At the DFT (PBE) level, a Cd_Al center in ordered Ga1.5Al0.5O3 (R3, rhombohedral) (1 in 4) shows a calculated largest eigenvalue gap in the neighborhood of the Fermi level of 2.298 eV and a calculated HOMO-LUMO energy gap ΔEHL of 0.000 eV. In experiments on Ga1.5Al0.5O3 (alloy, monoclinic beta, C2/m), the band gap is 5.15 eV (film, XPS energy loss onset).
At the PBE+D3(BJ) level, PbGeAs2 (Cm) shows a calculated band gap Eg of 0.0 eV.
According to DFT (PBE), a 2D sheet of CrV3O4Cl4 has a net spin moment of 0.8 Bohr magnetons per atom.
At the DFT (PBEsol) level, a tetragonal rutile vanadium dioxide(100) slab (11.3 Å film) shows a γ_surf of 0.7 J m-2.
According to WC, a v_Si^× center (next to 3 Mo, 5 Si and 2 W) in ordered W0.5Mo0.5Si2 (C2/m, monoclinic) (36-atom cell, from the pure elements) (remark: doubtful: it includes the strain energy of another functional's geometry) has a defect formation enthalpy ΔHf of 2.9 eV.
According to r2SCAN meta-GGA, BiGa2Se4 (P4/nnc, tetragonal) has a unit-cell parameter a of 7.877 Å and a lattice constant c of 12.64 Å.
According to DFT (PBEsol), an ordered PtSe0.5Te1.5(010) slab (Cm, monoclinic) (4.0 Å film) has a γ_surf of 0.7 J m-2.
According to HSE06@PBE, CuAu-ordered Ga0.5Al0.5As (P-4m2, tetragonal) has a calculated largest eigenvalue gap in the neighborhood of the Fermi level of 1.516 eV and a calculated HOMO-LUMO energy gap ΔEHL of 1.516 eV.
According to HSE06 hybrid DFT, HfTiO4 (I-4m2) has a calculated band gap Eg of 3.7 eV. In the lab, HfTiO4 (orthorhombic, Pbcn) shows an optical gap of 3.42 eV (film, as deposited, indirect allowed transition, XPS Hf:Ti 0.48:0.52, optical absorption).
According to DFT (PBEsol), a v_Hf^× center (site 1 of 2) in ordered Hf0.75Zr0.25O2 (Amm2, orthorhombic) (24-atom cell, from the pure elements) has a defect formation enthalpy ΔHf of 16.6 eV.
According to DFT (PBE), a N_i^× center in ordered YSc1.5In0.5N3 (Cm, monoclinic) (24-atom cell, from the pure elements) has a defect formation enthalpy ΔHf of 2.7 eV.
According to r2SCAN meta-GGA, Cd substituting for Au (2-fold site) in Au2P3 (C2/m) (1 in 12) (remark: doubtful: it includes the strain energy of another functional's geometry) has an energy of substitution of 0.6 eV.